Simulation summary

* FeAs2 in Pnnm, at 2 GPa: r2SCAN meta-GGA cell volume per atom 14.8 Å^3/atom [measured: FeAs2 (Pnnm) at ambient pressure: volume = 15.19 Å³/atom (diffraction)]
* tetragonal Ti3NbMoAl3 in P4mm, tetragonal: HSE12s cell volume per atom 16.1 Å^3/atom
* trigonal Zr3Se4Te2 in P-3m1, trigonal: rVV10 cell volume per atom 27.9 Å^3/atom
* rhombohedral B4PAs2Sb in R3m, rhombohedral, +0.5% isotropic strain within the (11-20) plane: DFT (PBEsol) cell volume per atom 14.2 Å^3/atom
* orthorhombic CsCuS in Cmcm, orthorhombic, [010] axis strained uniaxially by +1.2%: r2SCAN meta-GGA cell volume per atom 33.9 Å^3/atom
* orthorhombic Hf3ZrCN3 in Pmmm, orthorhombic: HSE06 hybrid DFT cell volume per atom 11.9 Å^3/atom
* PdZnSb2 in P-3m1: SevenNet-l3i5 (machine-learned potential) cell volume per atom 22.1 Å^3/atom
* tetragonal AlAsO4 in I-4, tetragonal: HSE06 hybrid DFT cell volume per atom 16.8 Å^3/atom [measured: AlAsO4 (P3121): volume = 13.66 Å³/atom (diffraction)]
* tetragonal CaRu2GeAs in I4mm, tetragonal, +0.5% isotropic strain within the (100) plane: r²SCAN-L cell volume per atom 18.3 Å^3/atom
* tetragonal YScSi in P4/nmm, tetragonal: r2SCAN meta-GGA cell volume per atom 22.9 Å^3/atom
* tetragonal MgYZn2Ga in I-4m2, tetragonal: DFT-LDA cell volume per atom 18.1 Å^3/atom
* tetragonal CuAlSiSe4 in I-4, tetragonal: r2SCAN meta-GGA cell volume per atom 22.7 Å^3/atom
* Rb2Zn2OSe2 in C2/m, -2% uniaxial strain along [100]: r2SCAN meta-GGA cell volume per atom 23.8 Å^3/atom
* SnPbHgO2Cl2 in Cm: r2SCAN meta-GGA cell volume per atom 22.0 Å^3/atom
* monoclinic MgCd2HgS4 in Pm, monoclinic, [001] axis strained uniaxially by -1.2%: r2SCAN meta-GGA cell volume per atom 24.8 Å^3/atom
* triclinic AgBiW2O8 in P-1, triclinic: PET-MAD-S 1.6+D3(BJ) (machine-learned potential) cell volume per atom 13.3 Å^3/atom